Relaxed structures from a DFT study of interstitial C in ZrSiO4 (I41/amd)

They can include metastable forms and reference structures, such as a clean host or a free molecule. Learned potentials proposed many of the starting structures, and made any amorphous part.

A periodic cell (CO64Si16Zr16, charge +2), relaxed in HSE06 with forces of up to 0.23 eV/Å left:
97
Lattice="6.6226 -6.6226 5.988 6.6226 6.6226 5.988 -6.6226 -6.6226 5.988" pbc="T T T"
O 1.252 -1.718 2.606
Zr 3.3 1.659 3.74
Si 0.204 -1.537 3.792
O 3.35 -2.878 4.148
O 3.315 -0.445 4.146
O -0.082 -2.801 4.721
O 0.152 -0.345 4.851
Zr -0.017 -4.948 5.221
Si 3.342 -1.663 5.225
O -2.127 -4.952 5.647
O 4.54 -4.968 5.64
O 4.542 1.634 5.644
O -4.574 -4.997 5.66
O 2.097 -4.974 5.663
O 2.11 1.694 5.676
O 2.11 -1.678 6.274
O 4.556 -1.66 6.311
Zr 6.748 4.658 6.457
Si -3.346 -4.973 6.73
Si 3.327 -4.947 6.725
Zr 6.641 -1.698 6.745
Zr 0.01 -1.635 6.709
Si 3.332 1.667 6.735
O 6.406 -6.558 6.882
O -0.015 -6.171 7.12
O 6.565 -3.883 7.144
O -0.01 -3.743 7.108
O 6.571 2.79 7.146
O 6.629 0.371 7.154
O -3.358 -6.192 7.806
O 3.458 -6.162 7.815
O -3.334 -3.76 7.811
O 3.304 -3.743 7.808
O 3.318 0.448 7.804
O 3.345 2.887 7.816
C 6.001 -6.453 8.04
Zr -3.264 -8.291 8.226
Zr 3.217 -8.267 8.223
Si -0.017 -4.957 8.195
Zr 3.331 -1.654 8.199
Si 6.615 1.576 8.238
Si 6.469 -4.692 8.513
O -1.202 -8.281 8.641
O 1.217 -8.278 8.643
O 5.598 -7.599 8.632
O -1.208 -1.7 8.587
O 1.238 -1.685 8.554
O 7.847 -1.694 8.641
O 5.434 -1.704 8.666
O -1.226 -4.997 9.281
O 1.204 -5.016 9.268
O 5.399 1.629 9.301
O 7.824 1.656 9.312
O 7.793 -4.872 9.379
O 5.322 -4.488 9.585
Si 0.029 -1.695 9.612
Si -0.003 -8.318 9.721
Si 6.653 -1.629 9.741
Zr 9.915 1.642 9.738
Zr 3.321 1.656 9.72
Zr 3.259 -4.921 9.78
O 3.391 -9.451 10.095
O 3.292 -7.044 10.125
O 3.243 -2.847 10.138
O 3.348 -0.424 10.12
O 9.959 -2.88 10.152
O 9.992 -0.457 10.166
O 0.055 -2.965 10.663
O 0.062 -0.506 10.681
O 0.008 -9.53 10.797
O 0.008 -7.113 10.801
O 6.629 -0.39 10.783
O 6.734 -2.786 10.885
Zr -0.01 -11.598 11.132
Si 3.326 -8.258 11.21
Zr -0.028 -5.093 11.171
Si 9.989 -1.675 11.241
Si 3.355 -1.633 11.193
Zr 6.619 -4.875 11.353
O 2.051 -4.96 11.653
O 4.493 -5.024 11.718
O 2.096 -8.319 12.274
O 4.537 -8.227 12.283
O 11.2 -1.763 12.334
O 2.132 -1.653 12.261
O 4.555 -1.656 12.282
O 8.764 -1.602 12.325
Zr 6.633 -1.607 12.703
Si 3.263 -4.99 12.753
O 6.628 -6.17 13.166
O 6.619 -3.722 13.175
O 3.237 -6.199 13.834
O 3.28 -3.757 13.806
Zr 3.322 -8.291 14.214
Si 6.621 -4.957 14.228
O 5.404 -4.971 15.293
O 7.842 -4.934 15.291

A periodic cell (CO64Si16Zr16, charge +1, net moment 1 μB), relaxed in HSE06 with forces of up to 0.14 eV/Å left:
97
Lattice="6.6226 -6.6226 5.988 6.6226 6.6226 5.988 -6.6226 -6.6226 5.988" pbc="T T T"
O 1.25 -1.727 2.601
Si 0.145 -1.508 3.737
Zr 3.284 1.664 3.743
O 3.36 -2.877 4.148
O 3.311 -0.443 4.145
O -0.093 -2.777 4.706
O 0.136 -0.335 4.835
Zr -0.016 -4.932 5.208
Si 3.342 -1.661 5.221
O -4.552 -4.977 5.647
O 2.089 -4.943 5.649
O 4.539 1.63 5.643
O -2.116 -4.958 5.652
O 4.524 -4.998 5.654
O 2.111 1.69 5.691
O 2.113 -1.678 6.27
O 4.553 -1.658 6.311
Zr 6.744 4.714 6.47
Si -3.339 -4.97 6.729
Si 3.307 -4.961 6.732
Zr 0.011 -1.63 6.684
Si 3.336 1.664 6.741
O 6.523 -6.553 6.827
Zr 6.641 -1.721 6.75
O -0.003 -6.165 7.125
O -0.013 -3.74 7.101
O 6.566 2.797 7.138
O 6.584 -3.886 7.161
O 6.63 0.372 7.156
O -3.368 -6.188 7.805
O 3.293 -6.173 7.819
O -3.322 -3.756 7.806
O 3.327 -3.75 7.808
O 3.324 0.443 7.808
O 3.353 2.884 7.819
C 6.012 -6.423 8.028
Zr -3.278 -8.29 8.221
Zr 3.248 -8.254 8.218
Si -0.017 -4.95 8.198
Zr 3.334 -1.66 8.203
Si 6.614 1.588 8.228
Si 6.477 -4.763 8.511
O 1.243 -1.717 8.541
O 5.545 -7.643 8.6
O -1.208 -1.708 8.578
O 7.85 -1.691 8.649
O -1.202 -8.281 8.65
O 1.222 -8.294 8.655
O 5.434 -1.698 8.671
O -1.232 -4.997 9.277
O 1.196 -4.986 9.281
O 5.4 1.635 9.299
O 7.825 1.667 9.302
O 7.812 -4.787 9.414
O 5.341 -4.492 9.603
Si 0.033 -1.72 9.599
Si 0 -8.331 9.732
Si 6.654 -1.625 9.747
Zr 9.918 1.643 9.74
Zr 3.316 1.658 9.725
Zr 3.273 -4.93 9.772
O 3.401 -9.449 10.099
O 3.289 -7.037 10.139
O 3.261 -2.85 10.133
O 9.965 -2.877 10.148
O 3.346 -0.428 10.124
O 9.973 -0.456 10.164
O 0.085 -0.513 10.639
O 0.042 -2.963 10.671
O 0 -9.543 10.811
O 0.012 -7.119 10.807
O 6.636 -0.377 10.779
O 6.722 -2.769 10.904
Zr -0.014 -11.648 11.181
Si 3.325 -8.258 11.211
Zr -0.026 -5.082 11.177
Si 9.978 -1.674 11.237
Si 3.366 -1.641 11.194
Zr 6.62 -4.864 11.347
O 2.057 -4.958 11.654
O 4.497 -5.026 11.725
O 2.098 -8.323 12.277
O 4.535 -8.223 12.284
O 2.151 -1.687 12.261
O 11.187 -1.749 12.321
O 4.564 -1.645 12.285
O 8.756 -1.621 12.322
Zr 6.641 -1.604 12.721
Si 3.265 -4.99 12.754
O 6.631 -6.176 13.171
O 6.612 -3.727 13.189
O 3.235 -6.2 13.833
O 3.291 -3.761 13.811
Zr 3.322 -8.292 14.214
Si 6.62 -4.966 14.24
O 5.403 -4.987 15.307
O 7.846 -4.944 15.295

A periodic cell (CO64Si16Zr16), relaxed in HSE06 with forces of up to 0.36 eV/Å left:
97
Lattice="6.6226 -6.6226 5.988 6.6226 6.6226 5.988 -6.6226 -6.6226 5.988" pbc="T T T"
C 0.324 0.294 1.522
O 1.268 -1.847 2.735
O -1.198 -1.692 2.679
Si 0.025 -1.683 3.749
Zr 3.365 1.675 3.768
O 3.348 -2.854 4.144
O 3.312 -0.418 4.167
O 0.06 -0.416 4.773
O -0.036 -2.863 4.864
Si 3.33 -1.645 5.227
Zr -0.014 -4.948 5.256
O 4.478 -4.845 5.562
O -4.603 -5.002 5.696
O -2.141 -4.977 5.653
O 2.074 -4.949 5.662
O 2.129 1.653 5.703
O 4.557 1.662 5.67
O 2.115 -1.665 6.303
O 4.549 -1.64 6.303
Si -3.35 -4.967 6.74
Si 3.316 -4.946 6.708
Zr 0.016 -1.646 6.725
Zr 6.638 -1.618 6.726
Zr 6.63 4.909 6.714
Si 3.348 1.654 6.758
O 5.825 -6.352 6.917
O 6.629 -3.73 7.117
O 6.634 2.832 7.132
O -0.005 -6.157 7.152
O 0 -3.733 7.164
O 6.638 0.429 7.169
O -3.344 -6.164 7.839
O 3.326 -6.175 7.777
O -3.304 -3.732 7.789
O 3.343 -3.748 7.805
O 3.349 0.435 7.828
O 3.318 2.857 7.845
Zr -3.324 -8.279 8.226
Zr 3.329 -8.288 8.213
Si 0.024 -4.948 8.234
Zr 3.328 -1.657 8.226
Si 6.623 1.65 8.237
Si 6.763 -4.721 8.37
O -1.209 -8.244 8.642
O 1.23 -8.248 8.638
O 1.24 -1.656 8.619
O -1.192 -1.63 8.634
O 5.422 -1.644 8.647
O 7.849 -1.652 8.662
O -1.185 -4.952 9.315
O 1.25 -4.962 9.294
O 5.478 -4.862 9.343
O 5.406 1.669 9.312
O 7.831 1.669 9.318
O 7.927 -4.648 9.46
Si 0.012 -8.236 9.705
Zr 3.347 -4.962 9.712
Si 0.032 -1.635 9.704
Si 6.628 -1.621 9.735
Zr 3.319 1.65 9.736
Zr 9.905 1.677 9.713
O 3.34 -7.057 10.128
O 3.344 -2.874 10.138
O 9.962 -2.855 10.12
O 3.302 -0.444 10.149
O 3.3 -9.497 10.162
O 9.963 -0.426 10.169
O 0.064 -0.4 10.742
O 0.009 -9.463 10.768
O 0.018 -7.038 10.8
O 0.034 -2.869 10.76
O 6.595 -2.812 10.839
O 6.623 -0.396 10.795
Zr -0.049 -11.517 11.1
Si 3.323 -8.265 11.218
Zr 0.033 -4.947 11.219
Si 3.325 -1.664 11.224
Si 9.931 -1.666 11.222
Zr 6.657 -4.926 11.259
O 2.12 -4.97 11.632
O 4.549 -4.979 11.647
O 2.102 -8.257 12.292
O 4.538 -8.248 12.294
O 11.111 -1.802 12.309
O 2.125 -1.717 12.303
O 4.54 -1.624 12.299
O 8.701 -1.645 12.283
Si 3.329 -4.972 12.717
Zr 6.621 -1.618 12.716
O 6.649 -6.169 13.128
O 6.634 -3.73 13.13
O 3.305 -6.182 13.8
O 3.339 -3.758 13.793
Zr 3.332 -8.271 14.218
Si 6.638 -4.95 14.188
O 5.416 -4.946 15.256
O 7.839 -4.926 15.277

A periodic cell (CO64Si16Zr16, charge -1, net moment 1 μB), relaxed in HSE06 with forces of up to 0.34 eV/Å left:
97
Lattice="6.6226 -6.6226 5.988 6.6226 6.6226 5.988 -6.6226 -6.6226 5.988" pbc="T T T"
C 0.347 0.346 1.369
O 1.265 -1.817 2.721
O -1.21 -1.669 2.683
Si 0.023 -1.657 3.734
Zr 3.351 1.679 3.763
O 3.326 -2.83 4.128
O 3.311 -0.405 4.164
O -0.03 -2.85 4.847
O 0.057 -0.41 4.785
Zr -0.002 -4.95 5.238
Si 3.328 -1.635 5.222
O -4.51 -4.898 5.637
O 4.443 -4.745 5.562
O -2.09 -4.979 5.664
O 2.064 -4.952 5.665
O 2.123 1.663 5.703
O 4.55 1.665 5.669
O 2.115 -1.658 6.297
O 4.542 -1.629 6.303
Si -3.315 -4.949 6.732
Si 3.309 -4.931 6.712
Zr 0.02 -1.646 6.717
Zr 6.636 -1.639 6.724
Zr 6.613 4.982 6.712
O 5.712 -6.332 6.813
Si 3.343 1.66 6.758
O 6.639 2.845 7.132
O 0.005 -6.169 7.161
O 0.002 -3.742 7.16
O 6.603 -3.7 7.167
O 6.638 0.431 7.165
O -3.336 -6.154 7.823
O 3.28 -6.164 7.78
O -3.279 -3.727 7.798
O 3.329 -3.74 7.818
O 3.346 0.435 7.82
O 3.307 2.861 7.847
Zr -3.337 -8.272 8.217
Zr 3.335 -8.277 8.214
Si 0.022 -4.956 8.236
Zr 3.337 -1.651 8.226
Si 6.629 1.66 8.229
Si 6.745 -4.809 8.341
O 1.249 -1.692 8.6
O -1.193 -1.645 8.631
O -1.21 -8.261 8.655
O 1.228 -8.274 8.653
O 5.422 -1.635 8.657
O 7.854 -1.644 8.669
O -1.194 -4.962 9.311
O 1.243 -4.961 9.304
O 5.465 -4.885 9.35
O 5.411 1.672 9.305
O 7.84 1.67 9.31
O 7.911 -4.692 9.448
Si 0.01 -8.279 9.728
Zr 3.35 -4.958 9.712
Si 0.044 -1.67 9.686
Si 6.631 -1.626 9.74
Zr 3.307 1.667 9.741
Zr 9.933 1.695 9.726
O 3.332 -7.044 10.137
O 3.353 -2.87 10.14
O 9.938 -2.851 10.116
O 3.332 -9.476 10.15
O 3.305 -0.44 10.152
O 9.974 -0.421 10.182
O 0.025 -2.893 10.747
O 0.119 -0.442 10.715
O 0.007 -9.491 10.803
O 0.018 -7.055 10.801
O 6.6 -2.821 10.843
O 6.628 -0.402 10.8
Zr -0.033 -11.621 11.24
Si 3.327 -8.257 11.218
Zr 0.03 -4.951 11.229
Si 3.331 -1.66 11.225
Si 9.92 -1.669 11.224
Zr 6.652 -4.928 11.264
O 2.123 -4.966 11.637
O 4.55 -4.979 11.654
O 2.111 -8.261 12.296
O 4.542 -8.241 12.294
O 11.092 -1.846 12.307
O 2.138 -1.734 12.303
O 4.547 -1.619 12.301
O 8.692 -1.638 12.287
Si 3.33 -4.97 12.722
Zr 6.621 -1.632 12.731
O 6.652 -6.179 13.142
O 6.622 -3.745 13.159
O 3.305 -6.183 13.8
O 3.354 -3.757 13.797
Zr 3.33 -8.263 14.222
Si 6.635 -4.969 14.229
O 5.409 -4.998 15.285
O 7.851 -4.953 15.293

A periodic cell (CO64Si16Zr16, charge -2), relaxed in HSE06 with forces of up to 0.30 eV/Å left:
97
Lattice="6.6226 -6.6226 5.988 6.6226 6.6226 5.988 -6.6226 -6.6226 5.988" pbc="T T T"
C 0.441 0.41 1.238
O 1.267 -1.797 2.719
O -1.216 -1.647 2.687
Si 0.024 -1.646 3.729
Zr 3.343 1.682 3.761
O 3.315 -2.819 4.121
O 3.309 -0.399 4.166
O -0.027 -2.847 4.837
O 0.063 -0.416 4.795
Zr 0.007 -4.953 5.229
Si 3.327 -1.631 5.221
O -4.446 -4.831 5.605
O 4.423 -4.714 5.554
O -2.055 -4.982 5.678
O 2.055 -4.951 5.676
O 2.122 1.667 5.706
O 4.546 1.666 5.665
O 2.115 -1.661 6.296
O 4.535 -1.622 6.306
Si -3.292 -4.94 6.73
Si 3.31 -4.93 6.713
Zr 0.019 -1.65 6.711
Zr 6.635 -1.656 6.722
Zr 6.602 5.057 6.714
O 5.66 -6.297 6.79
Si 3.343 1.662 6.758
O 6.638 2.855 7.132
O 0.013 -6.185 7.17
O 0.007 -3.749 7.159
O 6.569 -3.664 7.248
O 6.642 0.433 7.164
O -3.331 -6.152 7.815
O 3.249 -6.16 7.787
O -3.269 -3.724 7.806
O 3.339 -3.74 7.825
O 3.347 0.434 7.813
O 3.313 2.867 7.841
Zr -3.34 -8.27 8.212
Zr 3.334 -8.27 8.216
Si 0.023 -4.964 8.235
Zr 3.337 -1.644 8.229
Si 6.634 1.669 8.224
Si 6.743 -4.881 8.328
O -1.194 -1.668 8.617
O 1.246 -1.708 8.598
O -1.21 -8.278 8.664
O 1.227 -8.292 8.662
O 5.412 -1.609 8.668
O 7.857 -1.639 8.677
O -1.199 -4.971 9.304
O 1.242 -4.96 9.303
O 5.415 1.671 9.303
O 7.845 1.673 9.308
O 5.463 -4.943 9.357
O 7.905 -4.717 9.456
Si 0.009 -8.298 9.746
Zr 3.351 -4.957 9.715
Si 0.036 -1.701 9.683
Si 6.629 -1.629 9.74
Zr 3.298 1.679 9.742
Zr 9.956 1.7 9.724
O 3.351 -9.459 10.136
O 3.32 -7.035 10.142
O 3.363 -2.866 10.142
O 9.937 -2.85 10.123
O 3.299 -0.437 10.155
O 9.965 -0.423 10.179
O 0.014 -2.923 10.733
O 0.098 -0.473 10.697
O 0.012 -9.487 10.841
O 0.017 -7.051 10.795
O 6.588 -2.827 10.84
O 6.635 -0.409 10.806
Si 3.327 -8.254 11.216
Zr 0.029 -4.948 11.238
Si 3.329 -1.657 11.227
Si 9.914 -1.664 11.227
Zr 6.65 -4.936 11.263
Zr 0.004 -11.697 11.388
O 2.124 -4.959 11.633
O 4.549 -4.974 11.659
O 2.116 -8.267 12.3
O 4.544 -8.239 12.287
O 11.082 -1.827 12.314
O 2.14 -1.739 12.304
O 4.55 -1.616 12.301
O 8.683 -1.646 12.286
Si 3.326 -4.966 12.722
Zr 6.618 -1.646 12.745
O 6.658 -6.189 13.138
O 6.627 -3.755 13.158
O 3.289 -6.19 13.784
O 3.342 -3.75 13.791
Zr 3.327 -8.258 14.22
Si 6.629 -4.983 14.241
O 5.365 -5.019 15.23
O 7.866 -4.974 15.274

A periodic cell (CO64Si16Zr16, charge +4), relaxed in DD-RSH-CAM with forces of up to 0.18 eV/Å left:
97
Lattice="6.6226 -6.6226 5.988 6.6226 6.6226 5.988 -6.6226 -6.6226 5.988" pbc="T T T"
O 0.383 0.367 1.387
C 1.47 0.184 2.244
O -1.081 -1.628 2.586
O 1.352 -1.065 2.79
O 1.288 1.27 3.1
Si -0.054 -1.541 3.797
Zr 3.471 1.731 3.9
O 3.318 -2.844 4.144
O 3.441 -0.406 4.13
O 0.108 -2.809 4.743
O -0.098 -0.371 4.869
Zr 0.007 -4.976 5.236
Si 3.343 -1.612 5.225
O -4.597 -4.87 5.607
O 2.11 1.664 5.633
O -2.16 -5.076 5.733
O 2.126 -4.975 5.65
O 4.57 -5.026 5.706
O 4.543 1.707 5.706
O 2.116 -1.6 6.283
O 4.538 -1.65 6.314
Zr 6.546 4.806 6.577
Si 3.323 -4.974 6.745
Si -3.427 -4.915 6.68
Zr 6.617 -1.606 6.741
Zr 0.02 -1.655 6.757
Si 3.289 1.667 6.758
O 0.02 -6.171 7.137
O -0.006 -3.76 7.117
O 6.583 -3.779 7.113
O 6.611 0.454 7.161
O 6.669 2.862 7.185
O -3.903 -6.321 7.685
O 3.343 -6.175 7.833
O 3.318 -3.761 7.812
O 3.307 0.459 7.826
O 3.302 2.875 7.821
O -3.339 -3.887 7.891
Zr -3.13 -8.462 8.231
Si 0.014 -4.958 8.204
Si 6.509 -4.854 8.231
Zr 3.312 -1.657 8.232
Zr 3.313 -8.282 8.253
Si 6.613 1.64 8.259
O 1.244 -8.255 8.646
O -1.155 -8.249 8.628
O 1.196 -1.654 8.636
O 7.83 -1.689 8.631
O -1.221 -1.648 8.641
O 5.415 -1.664 8.652
O -1.207 -5.015 9.279
O 1.201 -4.957 9.303
O 5.435 -4.929 9.35
O 7.825 1.635 9.326
O 5.414 1.66 9.346
Si 0.049 -8.245 9.721
Zr 3.262 -4.962 9.724
Si 6.629 -1.668 9.718
Si -0.013 -1.635 9.704
Zr 3.31 1.634 9.704
Zr 9.899 1.605 9.755
O 3.363 -9.497 10.137
O 3.304 -2.884 10.149
O 9.922 -0.45 10.141
O 3.351 -7.081 10.152
O 9.93 -2.858 10.164
O 3.254 -0.461 10.181
O -0.006 -9.459 10.778
O 0.026 -7.05 10.804
O -0.053 -2.889 10.756
O 6.68 -2.916 10.757
O -0.01 -0.457 10.829
O 6.629 -0.472 10.813
Zr -0.027 -11.502 11.071
Si 3.329 -8.297 11.226
Zr 0.039 -5.007 11.227
Si 3.267 -1.689 11.239
Si 9.915 -1.638 11.225
Zr 6.532 -4.941 11.38
O 2.082 -4.994 11.647
O 4.491 -4.962 11.674
O 2.113 -8.32 12.298
O 4.529 -8.332 12.314
O 2.06 -1.787 12.332
O 4.498 -1.663 12.32
O 11.135 -1.652 12.287
O 8.727 -1.645 12.311
Si 3.276 -5.018 12.73
Zr 6.672 -1.624 12.694
O 6.593 -6.154 13.167
O 6.582 -3.734 13.15
O 3.286 -6.212 13.805
O 3.281 -3.814 13.822
Zr 3.312 -8.28 14.198
Si 6.598 -4.943 14.22
O 5.387 -4.928 15.29
O 7.808 -4.938 15.274

A periodic cell (CO64Si16Zr16, charge +3, net moment 1 μB), relaxed in DD-RSH-CAM with forces of up to 0.19 eV/Å left:
97
Lattice="6.6226 -6.6226 5.988 6.6226 6.6226 5.988 -6.6226 -6.6226 5.988" pbc="T T T"
C 1.448 0.163 2.18
O -1.097 -1.635 2.591
O 1.314 -1.09 2.732
O 1.292 1.24 3.047
Si -0.056 -1.535 3.791
Zr 3.453 1.761 3.928
O 3.421 -0.485 4.085
O 3.32 -2.88 4.16
O 0.11 -2.804 4.735
O -0.084 -0.368 4.865
Zr 0.005 -4.971 5.242
Si 3.341 -1.634 5.225
O -4.6 -4.86 5.585
O -2.167 -5.088 5.733
O 2.124 -4.971 5.667
O 4.582 -5.017 5.713
O 2.082 1.642 5.693
O 4.593 1.639 5.792
O 4.539 -1.653 6.316
O 2.117 -1.608 6.29
Zr 6.55 4.794 6.579
Si 3.331 -4.972 6.747
Si -3.44 -4.923 6.683
Zr 6.623 -1.601 6.742
Zr 0.019 -1.652 6.756
Si 3.303 1.652 6.774
O 0.02 -6.166 7.142
O 0.004 -3.756 7.114
O 6.588 -3.776 7.11
O 6.638 0.445 7.18
O 6.669 2.865 7.197
O 6.956 -6.262 7.337
O -3.962 -6.375 7.571
O 3.362 -6.175 7.832
O -3.365 -3.845 7.836
O 3.331 -3.761 7.815
O 3.302 2.874 7.831
O 3.295 0.448 7.857
Si 0.029 -4.951 8.213
Si 6.512 -4.857 8.226
Zr 3.312 -1.663 8.238
Zr -3.129 -8.436 8.259
Zr 3.317 -8.281 8.252
Si 6.615 1.638 8.264
O -1.145 -8.262 8.627
O 1.25 -8.257 8.649
O 1.2 -1.662 8.643
O 7.821 -1.678 8.631
O -1.213 -1.638 8.636
O 5.413 -1.66 8.659
O -1.153 -4.977 9.31
O 1.237 -4.958 9.287
O 7.821 1.643 9.336
O 5.411 1.657 9.346
O 5.452 -4.916 9.359
Si 0.054 -8.249 9.722
Zr 3.273 -4.964 9.734
Si 6.627 -1.663 9.724
Si -0.013 -1.637 9.706
Zr 3.308 1.632 9.717
Zr 9.897 1.619 9.75
O 3.363 -9.496 10.14
O 3.325 -2.885 10.148
O 9.92 -2.765 10.118
O 3.356 -7.082 10.152
O 3.243 -0.465 10.19
O 9.928 -0.395 10.164
O -0.003 -9.464 10.777
O 0.034 -7.058 10.806
O -0.059 -2.885 10.762
O 6.677 -2.899 10.776
O -0.011 -0.454 10.824
O 6.629 -0.462 10.814
Zr -0.025 -11.506 11.078
Si 3.334 -8.296 11.228
Zr 0.016 -5.013 11.219
Si 3.263 -1.696 11.243
Si 9.917 -1.603 11.222
Zr 6.557 -4.941 11.382
O 2.082 -4.988 11.646
O 4.496 -4.959 11.679
O 2.11 -8.307 12.289
O 4.539 -8.326 12.305
O 2.038 -1.832 12.304
O 4.489 -1.649 12.328
O 8.73 -1.631 12.314
O 11.137 -1.647 12.29
Si 3.275 -5.007 12.732
Zr 6.668 -1.619 12.696
O 6.583 -6.159 13.174
O 6.581 -3.729 13.159
O 3.283 -6.203 13.806
O 3.28 -3.802 13.826
Zr 3.313 -8.292 14.205
Si 6.593 -4.945 14.222
O 5.391 -4.924 15.297
O 7.804 -4.942 15.273

A periodic cell (CO64Si16Zr16, charge +2), relaxed in DD-RSH-CAM with forces of up to 0.18 eV/Å left:
97
Lattice="6.6226 -6.6226 5.988 6.6226 6.6226 5.988 -6.6226 -6.6226 5.988" pbc="T T T"
O 1.268 -1.7 2.63
Zr 3.303 1.661 3.742
Si 0.209 -1.523 3.793
O 3.353 -2.87 4.154
O 3.322 -0.45 4.151
O -0.075 -2.784 4.722
O 0.151 -0.346 4.86
Zr -0.017 -4.953 5.217
Si 3.346 -1.661 5.226
O -2.137 -4.952 5.647
O 4.533 -4.978 5.648
O 4.537 1.643 5.647
O -4.567 -4.994 5.662
O 2.104 -4.969 5.657
O 2.121 1.692 5.681
O 2.122 -1.673 6.275
O 4.549 -1.663 6.313
Zr 6.743 4.647 6.435
Si -3.347 -4.973 6.731
Si 3.321 -4.953 6.727
Zr 0.009 -1.635 6.706
Si 3.335 1.668 6.738
Zr 6.64 -1.695 6.752
O 6.433 -6.568 6.874
O -0.014 -6.163 7.12
O -0.011 -3.755 7.106
O 6.584 2.783 7.145
O 6.569 -3.888 7.153
O 6.626 0.377 7.156
O -3.366 -6.184 7.806
O 3.425 -6.162 7.811
O -3.333 -3.767 7.809
O 3.308 -3.752 7.804
O 3.326 0.457 7.807
O 3.347 2.882 7.817
C 6.056 -6.454 8.026
Zr -3.264 -8.29 8.231
Zr 3.198 -8.263 8.219
Si -0.016 -4.959 8.195
Zr 3.331 -1.655 8.2
Si 6.616 1.577 8.236
Si 6.481 -4.701 8.514
O -1.195 -8.29 8.644
O 1.205 -8.281 8.645
O 5.635 -7.569 8.622
O -1.203 -1.698 8.579
O 1.227 -1.69 8.551
O 7.839 -1.691 8.648
O 5.441 -1.699 8.664
O -1.219 -4.999 9.279
O 1.193 -5.012 9.271
O 5.407 1.643 9.299
O 7.815 1.651 9.309
O 7.792 -4.847 9.395
O 5.326 -4.53 9.577
Si 0.024 -1.696 9.604
Si -0.005 -8.322 9.723
Si 6.648 -1.626 9.742
Zr 9.914 1.641 9.738
Zr 3.322 1.652 9.719
Zr 3.257 -4.92 9.779
O 3.377 -9.444 10.096
O 3.298 -7.053 10.127
O 3.259 -2.841 10.136
O 3.334 -0.433 10.124
O 9.965 -2.873 10.152
O 9.989 -0.465 10.166
O 0.039 -2.962 10.651
O 0.05 -0.519 10.675
O 0.009 -9.526 10.799
O 0.005 -7.126 10.801
O 6.625 -0.396 10.783
O 6.704 -2.777 10.882
Zr -0.009 -11.595 11.133
Si 3.322 -8.26 11.21
Zr -0.027 -5.108 11.166
Si 9.985 -1.675 11.239
Si 3.349 -1.635 11.193
Zr 6.621 -4.872 11.355
O 2.06 -4.962 11.655
O 4.483 -5.007 11.72
O 2.104 -8.311 12.278
O 4.53 -8.235 12.277
O 11.189 -1.758 12.33
O 2.129 -1.674 12.252
O 4.539 -1.645 12.284
O 8.765 -1.613 12.32
Zr 6.627 -1.606 12.703
Si 3.263 -4.986 12.755
O 6.623 -6.16 13.17
O 6.622 -3.729 13.178
O 3.246 -6.191 13.831
O 3.274 -3.764 13.811
Zr 3.316 -8.291 14.213
Si 6.62 -4.955 14.231
O 5.412 -4.966 15.297
O 7.834 -4.938 15.293

A periodic cell (CO64Si16Zr16, charge +1, net moment 1 μB), relaxed in DD-RSH-CAM with forces of up to 0.18 eV/Å left:
97
Lattice="6.6226 -6.6226 5.988 6.6226 6.6226 5.988 -6.6226 -6.6226 5.988" pbc="T T T"
O 1.264 -1.709 2.617
Si 0.15 -1.5 3.734
Zr 3.286 1.665 3.746
O 3.318 -0.448 4.148
O 3.359 -2.869 4.153
O -0.077 -2.761 4.708
O 0.132 -0.343 4.839
Zr -0.014 -4.935 5.212
Si 3.346 -1.659 5.222
O -2.125 -4.955 5.649
O 2.098 -4.945 5.647
O 4.534 1.635 5.648
O -4.545 -4.979 5.65
O 4.518 -4.996 5.657
O 2.121 1.69 5.694
O 2.124 -1.672 6.27
O 4.547 -1.659 6.313
Zr 6.74 4.71 6.452
Si -3.338 -4.971 6.73
Si 3.306 -4.963 6.731
Zr 0.011 -1.633 6.684
Si 3.337 1.666 6.744
O 6.525 -6.562 6.814
Zr 6.639 -1.716 6.753
O -0.004 -6.163 7.128
O -0.012 -3.753 7.101
O 6.579 2.789 7.139
O 6.586 -3.892 7.17
O 6.628 0.381 7.157
O -3.364 -6.18 7.805
O 3.289 -6.168 7.815
O -3.326 -3.762 7.805
O 3.327 -3.757 7.805
O 3.329 0.452 7.81
O 3.35 2.875 7.822
C 6.025 -6.422 8.011
Zr -3.278 -8.289 8.225
Zr 3.241 -8.25 8.213
Si -0.015 -4.954 8.198
Zr 3.334 -1.66 8.201
Si 6.616 1.59 8.23
Si 6.483 -4.769 8.512
O 1.235 -1.719 8.537
O 5.572 -7.631 8.591
O -1.202 -1.71 8.571
O -1.196 -8.288 8.653
O 1.213 -8.294 8.659
O 5.442 -1.693 8.668
O 7.84 -1.685 8.651
O -1.224 -4.996 9.276
O 1.189 -4.988 9.281
O 5.409 1.644 9.3
O 7.818 1.661 9.305
O 7.804 -4.785 9.423
O 5.349 -4.526 9.602
Si 0.031 -1.72 9.591
Si -0.002 -8.332 9.734
Si 6.65 -1.621 9.747
Zr 9.921 1.644 9.743
Zr 3.314 1.657 9.723
Zr 3.273 -4.928 9.777
O 3.384 -9.442 10.101
O 3.291 -7.044 10.141
O 9.96 -2.871 10.148
O 3.277 -2.845 10.131
O 3.342 -0.437 10.125
O 9.968 -0.464 10.162
O 0.078 -0.523 10.631
O 0.037 -2.958 10.66
O 0.002 -9.535 10.816
O 0.01 -7.124 10.805
O 6.632 -0.381 10.78
O 6.701 -2.76 10.9
Zr -0.012 -11.65 11.177
Si 3.321 -8.258 11.21
Zr -0.025 -5.082 11.173
Si 9.971 -1.674 11.235
Si 3.363 -1.642 11.193
Zr 6.623 -4.866 11.351
O 2.066 -4.961 11.656
O 4.488 -5.01 11.728
O 2.105 -8.314 12.281
O 4.526 -8.23 12.279
O 2.152 -1.699 12.253
O 11.172 -1.748 12.315
O 4.553 -1.641 12.286
O 8.755 -1.625 12.319
Zr 6.633 -1.606 12.721
Si 3.266 -4.985 12.757
O 6.629 -6.169 13.174
O 6.616 -3.737 13.19
O 3.243 -6.191 13.831
O 3.286 -3.767 13.817
Zr 3.319 -8.291 14.215
Si 6.622 -4.967 14.243
O 5.412 -4.984 15.31
O 7.838 -4.947 15.299
